{"compound": "VCoNiSi3", "space_group": "R3m", "system": "+2.25% uniaxial strain along [1-100]", "method": "r²SCAN", "c lattice constant [Å]": 18.80, "density [g/cm^3]": 5.340, "average nearest-neighbor distance [Å]": 2.319, "minimum first-shell distance around Si [Å]": 2.313, "distance from Si to its farthest first-shell neighbor [Å]": 2.711, "mean strain normal to the load axis [%]": -0.542}
{"compound": "potassium tetrachloroaurate(III)", "space_group": "P21/c", "system": "+2.4% [010] uniaxial strain, lateral dimensions fixed", "method": "PBEsol", "harmonic average of the effective mass of holes over crystal directions [m_e]": 2.655, "strain energy [meV/atom]": 0.374, "σ_uniaxial (tensile > 0) [GPa]": 0.307}
{"compound": "C18H10S4", "space_group": "P-1", "system": "under an applied pressure of 6 GPa", "method": "DD-RSH-CAM", "calculated min. direct gap [eV]": 1.295}
{"compound": "C10H11NTe", "space_group": "P-1", "system": "at 2 GPa", "method": "optPBE-vdW", "remark": "doubtful", "harmonic average of the effective mass of holes over crystal directions [m_e]": 1.830}
{"compound": "ordered In0.75Ga0.25Te", "space_group": "Pmmm", "system": "-2.4% strain applied along the [010] axis", "method": "LDA", "average DOS within approximately ±0.2 eV of the Fermi level [states/eV per atom]": 0.436}
{"compound": "RbBaCl3", "space_group": "R-3", "system": "in the RbPbCl3 lattice", "method": "r²SCAN", "remark": "doubtful", "harmonic average of the effective mass of holes over crystal directions [m_e]": 3.898}
{"compound": "MgInSnSb", "space_group": "P4mm", "method": "SevenNet-l3i5 (machine-learned potential)", "mean atomic volume [Å^3/atom]": 26.1}
{"compound": "MnBiO4", "space_group": "I41/amd", "system": "spins up-down-up-down", "method": "LDA+U", "largest local spin magnetic moment μ_spin [μ_B]": 1.572, "relative total energy (ferromagnetic start = 0) [meV per Mn atom]": 34.94}
{"compound": "MoTi3S4Se4", "space_group": "P3m1", "method": "LDA", "average DOS within approximately ±0.4 eV of the Fermi level [states/eV per atom]": 0.423}
{"compound": "Ti2FePd9", "space_group": "P4/mmm", "system": "sheared by +4.5% between the [001] and [100] axes", "method": "EAM (force field)", "strain energy [meV/atom]": 5.947, "shear stress component [GPa]": 2.820}
{"compound": "MgNi5Sn", "space_group": "P4/mmm", "system": "in the MgPd5Sn lattice", "method": "HSEsol", "calculated VBM–CBM gap [eV]": 0.00}
{"compound": "CH7N7O4", "space_group": "Pc", "system": "biaxially strained by +3.6% in the (001) plane", "method": "r2SCAN+D4", "mean atomic volume [Å^3/atom]": 9.3, "experiment": "unstrained CH7N7O4 (Pc): volume 9.59 Å³/atom (293 K, diffraction)"}
{"compound": "NaKMg2BiSb", "space_group": "Aem2", "method": "HSE06", "density [g/cm^3]": 3.972, "average nearest-neighbor distance [Å]": 3.111, "a-axis lattice constant [Å]": 9.526, "b lattice parameter [Å]": 9.524, "c lattice constant [Å]": 16.27, "average distance from the Na site to its first coordination shell [Å]": 3.695}
{"compound": "tungsten mononitride", "space_group": "F-43m", "method": "MACE-MPA-0 (machine-learned potential)", "remark": "doubtful", "total energy with respect to the P63mc structure [meV/atom]": 322.0}
{"compound": "TaIrSi", "space_group": "Pnma", "method": "BLYP", "remark": "doubtful: it includes the strain energy of another functional's geometry", "E_form [eV per atom]": -0.58}
{"compound": "CuAgB2S4", "space_group": "I-4", "method": "PBEsol", "mean atomic volume [Å^3/atom]": 14.8}
{"compound": "Si5CSn4", "space_group": "R3m", "method": "PET-OMAD-S (machine-learned potential)", "E_form [eV per atom]": 0.36}
{"compound": "W3Ru2Ni", "space_group": "P4/mmm", "method": "r2SCAN+rVV10", "mean atomic volume [Å^3/atom]": 14.1}
{"compound": "Fr2CuCl5", "space_group": "P4/mmm", "system": "biaxially strained by +1.5% in the (001) plane", "method": "r²SCAN", "a-axis lattice constant [Å]": 7.410, "c lattice constant [Å]": 5.108, "density [g/cm^3]": 4.066, "average nearest-neighbor distance [Å]": 2.670, "minimum first-shell distance around Cl [Å]": 2.292, "distance from Cl to its farthest first-shell neighbor [Å]": 2.554}
{"compound": "Sc4SiSe3", "space_group": "Cmmm", "method": "r²SCAN", "average DOS within approximately ±0.2 eV of the Fermi level [states/eV per atom]": 0.432, "Voigt–Reuss–Hill shear modulus [GPa]": 54.79, "Young's modulus (Voigt–Reuss–Hill average) [GPa]": 134.8, "Voigt-Reuss-Hill Poisson ratio ν_VRH": 0.231, "vL (polycrystal) [km/s]": 5.897, "transverse wave speed cT in a polycrystalline solid [km/s]": 3.490}
{"compound": "PtCo2CuRuAl5", "space_group": "Cm", "system": "-1.5% uniaxial strain along [010]", "method": "r²SCAN", "average DOS within approximately ±0.2 eV of the Fermi level [states/eV per atom]": 0.542, "strain energy [meV/atom]": 2.164, "σ_uniaxial (tensile > 0) [GPa]": -3.225}
{"compound": "TiRh2Al5", "space_group": "Cm", "method": "optB88-vdW", "remark": "doubtful: it includes the strain energy of another functional's geometry", "E_form [eV per atom]": -0.53}
{"compound": "RuCoNi2", "space_group": "Imm2", "method": "r²SCAN", "net spin moment [μ_B/atom]": 1.02}
{"compound": "TaWIrPt5", "space_group": "Amm2", "method": "SG4", "calculated VBM–CBM gap [eV]": 0.00}
{"compound": "NaGaSbH", "space_group": "P63mc", "method": "r²SCAN", "density [g/cm^3]": 4.086, "average nearest-neighbor distance [Å]": 2.116, "a-axis lattice constant [Å]": 4.258, "c lattice constant [Å]": 11.15, "mean distance between the antimony site and the 3 closest atoms [Å]": 2.654}
{"compound": "CoIr2PdGe4", "space_group": "Pm", "method": "PBEsol", "E_form [eV per atom]": -0.40}
{"compound": "RbMg4Bi3", "space_group": "P4/mmm", "method": "r²SCAN", "mean atomic volume [Å^3/atom]": 32.7}
{"compound": "Mg2Sc2O5", "space_group": "P63/mmc", "method": "PBEsol", "θD^el [K]": 594.1}
{"compound": "Sn2GeSe6", "system": "nanosheet, strained -1% along both in-plane axes", "method": "PBEsol+D3(BJ)", "electron affinity χ [eV]": 5.33}
{"compound": "indium monoxide", "space_group": "Immm", "method": "HSE12s", "calculated VBM–CBM gap [eV]": 1.80}
{"compound": "Rb2K2Zn2SiGe", "space_group": "Cm", "system": "Cm order with 50% unlike pairs", "method": "HSE06", "calculated VBM–CBM gap [eV]": 0.82}
{"compound": "ordered Mg0.75Hg0.25S0.5Se0.5", "space_group": "R3m", "system": "in the Cd3HgS2Se2 lattice", "method": "GW (G₀W₀@r2SCAN)", "calculated VBM–CBM gap [eV]": 2.10}